DFT-LDA predicts that Sr5Pd (P4/mmm) has a formation energy per atom of -0.2 eV per atom.

HSEsol predicts that Ca2Ga2O5 (Ima2) ([010] axis strained uniaxially by +1.2%) has a theoretical energy band gap of 3.8 eV.

DFT (PBEsol) gives YCu2O4 (I41/a) ((001) in-plane biaxial strain of +1.5%) a theoretical energy band gap of 0.0 eV.

SevenNet-l3i5 (machine-learned potential) gives MgLa2HfO6 (R3) a bulk modulus B0 of 108 GPa.

HSE06+D3(BJ) gives TiSTe (P3m1) (+3.6% biaxial strain in (0001), no Poisson relaxation) a theoretical min. direct gap of 0.413 eV.

HSE06+D3(BJ) predicts that Nb2Re2S7Te (Pm) has a formation energy per atom of -1.0 eV per atom.

r2SCAN meta-GGA gives HfAuGeSi (P4/nmm) a N(E) within ~0.2 eV of EF of 0.393 states/eV per atom.

TASK gives MgZn4S4Te (I-4m2) (using the MgCd4S4Te cell parameters) a theoretical energy band gap of 2.2 eV.

r2SCAN meta-GGA predicts that Y4Hf2As5P (Cm) (+2.4% [010] uniaxial strain, lateral dimensions fixed) has a mean nearest-neighbour (NN) spacing of 2.784 angstrom, a minimum first-shell distance around Y of 2.842 angstrom and a longest Y–neighbour distance in the first coordination sphere of 2.921 angstrom.

Experiment gives unstrained SiC (4H, P63mc) a hole mass of 1 m_e (300 K). revTPSS predicts that silicon carbide (P3m1) (+2% biaxial strain in (11-20), no Poisson relaxation) has a hole effective mass mh* harmonically averaged over directions of 0.598 m_e.

Experimentally, Y2TeO6 (P212121) has a volume of 13.08 Å³/atom (293 K, diffraction). rMS-RPBEl gives Y2TeO6 (I-42m) a cell volume per atom of 15 Å^3/atom.

HSE06+D3(BJ) gives C24H28N2O4 (C2/c) a theoretical min. direct gap of 2.427 eV.

EAM (force field) predicts that AgCu (P4/mmm) ([110] axis strained uniaxially by -0.75%) has a strain energy per atom of 0.157 meV/atom and a uniaxial stress (tension positive) of -0.450 GPa.

r2SCAN meta-GGA gives HfNbMo2N4 (P-3m1) (P-3m1 configuration, 33% heteroatomic pairs) a cell volume per atom of 11 Å^3/atom.

PBEsol+DMFT predicts that CrPt4CoP (P4/mmm) (using the CrPt4PdP cell parameters) has a largest persistent d-electron local moment in the paramagnet of 3.919 μ_B and a highest instantaneous on-site magnetic moment of the d electrons of 4.078 μ_B.

DFT-LDA predicts that BaLi2O2 (I41/amd) (remark: doubtful: it includes the strain energy of another functional's geometry) has a formation energy per atom of -2.1 eV per atom.

PBE0 gives RbCrSnSe4 (P1) (P1 configuration, 56% heteroatomic pairs) a magnetic moment per atom of 0.4 Bohr magnetons per atom.

PET-OMat-S (machine-learned potential) predicts that Ce2S2Te (P-3m1) has a polycrystalline shear modulus in the Voigt-Reuss-Hill approximation of 20.87 GPa, an aggregate Young's modulus Y (VRH) of 54.63 GPa, an elastic stiffness c11 of 71.47 GPa, an elastic stiffness c12 of 40.02 GPa, an elastic stiffness c13 of 32.34 GPa and an elastic stiffness c33 of 76.45 GPa.

r2SCAN meta-GGA predicts that Ca2LaInS4 (P2/m) ((001) in-plane biaxial strain of -2.4%) has a unit-cell parameter a of 6.960 angstrom, a lattice parameter b of 4.060 angstrom, a unit-cell edge length c of 7.438 angstrom, a ρ of 3.841 g/cm³, a mean nearest-neighbour (NN) spacing of 2.858 angstrom and a minimum first-shell distance around In of 3.010 angstrom.

HSE06+D3(BJ) predicts that BiNb2Te3 (P-3m1) (using the BiSb2Te3 cell parameters) (remark: doubtful: a control may not isolate what it is meant to, or may not be quite as described) has a N(E) within ~0.4 eV of EF of 0.354 states/eV per atom.

HSE06 hybrid DFT predicts that potassium cyanide (Cc) (pressure: 0.5 GPa) has a theoretical min. direct gap of 7.082 eV and a median optical excitation energy of 11.72 eV.

revTPSS predicts that C4H6Cl10Si4 (P-1) has a theoretical min. direct gap of 5.563 eV.

revPBE0 gives Rb2KNb3O9 (P3m1) (pressure: 6 GPa) a theoretical energy band gap of 4.5 eV.

DFT-LDA predicts that ZnGeSe (P3m1) has a cell volume per atom of 18 Å^3/atom.